DFT results

monoclinic GaAlS₃ in Cc | DFT-PBEsol (remark: without LO-TO splitting) | highest Γ-point phonon frequency 493 cm^-1
orthorhombic Ni₂InSb in Pmn2₁ | SevenNet-0 (machine-learned potential) (remark: without LO-TO splitting) | highest Γ-point phonon frequency 207 cm^-1
tetragonal TiNiCuZn in P4mm | DFT-PBE (remark: without LO-TO splitting) | highest Γ-point phonon frequency 257 cm^-1
orthorhombic TiSiO₄ in Cmmm | rigid-ion Morse (force field) (remark: without LO-TO splitting) | highest Γ-point phonon frequency 953 cm^-1
trigonal YScAlN₃ in P3m1 | PET-MAD-S 1.6 (machine-learned potential) (remark: without LO-TO splitting) | highest Γ-point phonon frequency 705 cm^-1
orthorhombic TiPtNiAl₃ in Amm2 | SevenNet-l3i5 (machine-learned potential) (remark: doubtful: it relaxed to a cell whose proportions differ from the given one's by over 8%; without LO-TO splitting) | highest Γ-point phonon frequency 363 cm^-1
orthorhombic FeCoB₂ in Amm2 | SevenNet-l3i5 (machine-learned potential) (remark: without LO-TO splitting) | highest Γ-point phonon frequency 647 cm^-1
orthorhombic ordered Zr₁.₅Ti₀.₅N in Amm2 | DFT-PBE (remark: without LO-TO splitting) | highest Γ-point phonon frequency 540 cm^-1
RhCuAl4 in I422 | PET-MAD-S 1.6 (machine-learned potential) (remark: without LO-TO splitting) | highest Γ-point phonon frequency 355 cm^-1
orthorhombic ordered W₀.₅Mo₀.₅Ge₀.₅Si₁.₅ in Amm2 | PET-OMAD-S (machine-learned potential) (remark: without LO-TO splitting) | highest Γ-point phonon frequency 395 cm^-1
orthorhombic WMo₂Si₆ in C222 | DFT-PBE (remark: without LO-TO splitting) | highest Γ-point phonon frequency 411 cm^-1
trigonal TiAlN₂ in P3m1 | DFT-PBEsol (remark: without LO-TO splitting) | highest Γ-point phonon frequency 672 cm^-1
Co2PtAl in I4/mmm | PET-OMat-S (machine-learned potential) (remark: without LO-TO splitting) | highest Γ-point phonon frequency 292 cm^-1
monoclinic ordered YSc₀.₅In₀.₅N₂ in Cm | PET-MAD-S 1.6 (machine-learned potential) (remark: without LO-TO splitting) | highest Γ-point phonon frequency 591 cm^-1
monoclinic HfTi₂N₃ in C2/c | DFT-PBEsol (remark: without LO-TO splitting) | highest Γ-point phonon frequency 660 cm^-1
rhombohedral ordered InTe₀.₅Se₀.₅ in R3m | PET-MAD-S 1.6+D3(BJ) (machine-learned potential) (remark: without LO-TO splitting) | highest Γ-point phonon frequency 218 cm^-1
trigonal CuInSe₂ in P3m1 | PET-MAD-S 1.6 (machine-learned potential) (remark: without LO-TO splitting) | highest Γ-point phonon frequency 235 cm^-1 [lab value: CuInSe2 (I-42d): highest zone-centre phonon = 212 cm⁻¹ (unpolarised far-infrared reflectivity)]
monoclinic In₃Ga₃Se₂Te₄ in Cm | PET-OMat-S+D3(BJ) (machine-learned potential) (remark: without LO-TO splitting) | highest Γ-point phonon frequency 267 cm^-1
In4AlP3As2 in R3m | DFT-PBEsol (remark: without LO-TO splitting) | highest Γ-point phonon frequency 424 cm^-1
Al3NPSb in Cm | MACE-MPA-0 (machine-learned potential) (remark: doubtful: it relaxed to a cell whose proportions differ from the given one's by over 8%; without LO-TO splitting) | highest Γ-point phonon frequency 570 cm^-1
tetragonal ThGaSi in I4̄m2 | MACE-MPA-0 (machine-learned potential) (remark: without LO-TO splitting) | highest Γ-point phonon frequency 396 cm^-1
monoclinic Li₄Mg in C2/m | MEAM (force field) (remark: without LO-TO splitting) | highest Γ-point phonon frequency 485 cm^-1
InGa3AlAs5 in Imm2 | DFT-PBEsol (remark: without LO-TO splitting) | highest Γ-point phonon frequency 369 cm^-1
monoclinic PdSeS in P2₁/c | DFT-PBEsol (remark: without LO-TO splitting) | highest Γ-point phonon frequency 426 cm^-1